{"compound": "ordered Mg0.5Zn0.5S", "space_group": "Pna21, orthorhombic", "method": "DFT-r2SCAN", "conduction-band density of states effective mass [m_e]": 0.25, "hole density-of-states effective mass [m_e]": 3.07, "minimum energy separation to the next conduction band for states near the CBM [eV]": 0.85, "m*_e along the lightest axis [m_e]": 0.24, "maximum directional electron effective mass [m_e]": 0.27, "abs(E_c↑ − E_c↓) [eV]": 0.00}
{"compound": "Mn3Ge5", "space_group": "P-4n2, tetragonal", "method": "DFT-r2SCAN", "incompressibility [GPa]": 69}
{"compound": "BaSb2Se4", "space_group": "P21/c, monoclinic", "method": "r2SCAN+rVV10", "average volume per atom [Å³/atom]": 29.6, "expt.": "volume = 29.31 Å³/atom (diffraction)"}
{"compound": "LiTi2S4", "space_group": "C2/m, monoclinic", "method": "DFT-r2SCAN", "average volume per atom [Å³/atom]": 18.1}
{"compound": "CaVO2", "space_group": "R-3m, rhombohedral", "method": "DFT-r2SCAN", "crystal density [g/cc]": 4.46, "E_compound − E_competing phases [meV/atom]": 36, "cohesive energy per atom [eV/atom]": 5.83}
{"compound": "wurtzite InAs", "space_group": "P63mc", "method": "HSE06+D3", "calculated energy band gap [eV]": 0.65, "expt.": "InAs (wurtzite, P63mc): band gap = 0.44 eV (nanostructure, 300 K, polarized photocurrent spectroscopy)"}
{"compound": "In8SbP7", "space_group": "F-43m", "method": "DFT-r2SCAN", "heat of formation [eV/atom]": -0.33}
{"compound": "MnFeSi2", "space_group": "P21", "system": "(10-2) surface", "method": "DFT-r2SCAN", "electron work function [eV]": 4.46}
{"compound": "Fe9Co7", "space_group": "Pm-3m, cubic", "system": "Zn_i defect", "method": "DFT-r2SCAN", "remark": "with the framework broken", "binding energy of a single interstitial Zn atom [eV]": -6.25}
{"compound": "Ba5Gd8Co4O21", "space_group": "I4/m", "method": "r2SCAN+U", "heat of formation [eV/atom]": -3.07}
{"compound": "HfTiSb(210)", "space_group": "Pnma, orthorhombic", "method": "DFT-r2SCAN", "adsorption energy of the undissociated H2O molecule with the r²SCAN meta-GGA [eV]": -0.88}
{"compound": "Ta2MoC3", "space_group": "Immm", "method": "DFT-r2SCAN", "average volume per atom [Å³/atom]": 10.9}
{"compound": "LiTl", "space_group": "Pm-3m", "method": "DFT-r2SCAN", "average volume per atom [Å³/atom]": 20.5, "expt.": "volume = 20.07 Å³/atom (diffraction)"}
{"compound": "Zn2TiO4", "space_group": "P4322", "method": "DFT-r2SCAN", "incompressibility [GPa]": 179, "expt.": "Zn2TiO4 (alloy, Fd-3m): bulk modulus = 162 GPa (synchrotron XRD in a diamond-anvil cell)"}
{"compound": "GeSeS", "space_group": "I212121, orthorhombic", "method": "the study of doping limits (r2SCAN, against HSE06's band edges)", "Fermi-level limit for hole doping, measured upward from the top of the valence band [eV]": 0.16, "E_C − E_F at the n-type doping limit [eV]": 0.24, "lower of the two doping limits, each measured into the gap from its band edge [eV]": 0.16}
{"compound": "Ru3Rh7", "space_group": "C2/m, monoclinic", "method": "DFT-r2SCAN", "calculated energy band gap [eV]": 0.00}
{"compound": "Y3ReC3", "space_group": "Cmcm, orthorhombic", "method": "DFT-r2SCAN", "incompressibility [GPa]": 129}
{"compound": "Ag2CdGeTeS3(010)", "space_group": "Cm, monoclinic", "method": "RPBE", "remark": "relaxed again to a volume 10% larger than its try's", "DFT (RPBE) adsorption energy for H* [eV]": 0.45}
{"compound": "La4Mg", "space_group": "I4/mmm, tetragonal", "method": "r2SCAN+rVV10", "average volume per atom [Å³/atom]": 35.0}
{"compound": "CaIrGe2", "space_group": "Immm, orthorhombic", "method": "DFT-r2SCAN", "total magnetic moment per atom [Bohr magnetons per atom]": 0.00}
{"compound": "La2Ni2Ir", "space_group": "Immm, orthorhombic", "method": "RPA on RPBE's orbitals, for r2SCAN+rVV10's lowest face", "surface energy in the random phase approximation [J m⁻²]": 1.14}
{"compound": "Ti2InN", "space_group": "P63/mmc, hexagonal", "method": "r2SCAN+rVV10, at 300 K with vibrations", "phonon-corrected volume V at 300 K from the r2SCAN meta-GGA [Å³/atom]": 14.32}
{"compound": "ordered HgTe0.5S0.5(210)", "space_group": "Pna21, orthorhombic", "method": "r2SCAN+rVV10", "surface energy γ [J m⁻²]": 0.25}
{"compound": "In27P26N", "space_group": "F-43m, cubic", "method": "r2SCAN+rVV10", "G [GPa]": 34, "Young modulus [GPa]": 88}